DFT results

Compound; Space group; Case; Theory; Remark; Result; measured
ordered Na₀.₅Li₁.₅Te; P4̄m2; -; DFT-PBEsol; without LO-TO splitting; highest zone-center phonon 349 cm⁻¹; -
Ni₂Nb; P6/mmm; at the lattice parameters of MoNi₂; DFT (LDA); -; "density of states within about 0.2 eV of the Fermi level 1.184 states/eV per atom; mean Fermi velocity 3.570 10⁵ m/s; largest spin moment on one atom 0.000 μB"; -
WTa₂Si₆; C222; -; vdW-DF2; doubtful: it includes the strain energy of another functional's geometry; formation energy 0.0 eV per atom; -
Zr₃SnSTe₇; P3m1; -; DFT (LDA); -; density of states within about 0.4 eV of the Fermi level 0.415 states/eV per atom; -
PbCa₂Se₃; P3̄m1; -; DFT-HSE06; -; calculated band gap 2.4 eV; -
InVTiC; P3̄m1; -; DFT-PBEsol; -; volume 14 Å³ per atom; -
ScCaSb; P4/nmm; -; PET-OMAD-S (machine-learned potential); -; volume 26 Å³ per atom; -
CdZrCu4; F-43m; -; DFT-PBEsol; -; calculated band gap 0.0 eV; -
tetragonal silver indium selenide; -; -4.5% strain along the [110] axis, no transverse cell relaxation; DFT-PBEsol; without LO-TO splitting; highest zone-center phonon 218 cm⁻¹; unstrained AgInSe2 (I-42d): highest zone-centre phonon = 219 cm⁻¹ (single crystal, polarised far-infrared reflectivity at room temperature)
Sn₂CdPbSe₄; C2/m; (010) plane strained biaxially by +3%; DFT-PBEsol; -; lowest optical phonon at the zone centre (negative if imaginary) -39.56 cm⁻¹; -
CaCu2Sn2; C2/m; -; AM05; -; volume 21 Å³ per atom; -
Sc4SiO8; C2/m; -; DFT-PBEsol; -; "hole mass (harmonic mean over directions) 1.903 m_e; shear modulus (Hill average) 64.04 GPa; Young's modulus (Hill average) 169.3 GPa; Poisson's ratio (Hill average) 0.322; longitudinal speed of sound in a polycrystal 7.985 km/s"; -
GaRhFeZr; F4̄3m; (001) plane strained biaxially by +1.5%; LDA (VWN); -; "density of states within about 0.2 eV of the Fermi level 0.204 states/eV per atom; mean Fermi velocity 2.740 10⁵ m/s"; -
InCoSc₂; P4/mmm; (100) plane strained biaxially by -0.5%; HISS; -; calculated band gap 0.0 eV; -
ZrTaAlC; P-3m1; -; HSE12; -; density of states within about 0.2 eV of the Fermi level 0.243 states/eV per atom; -
ZrPbP₂O₈; P3̄m1; at the lattice parameters of BaZrP₂O₈; DFT-PBEsol; without LO-TO splitting; highest zone-center phonon 1140 cm⁻¹; -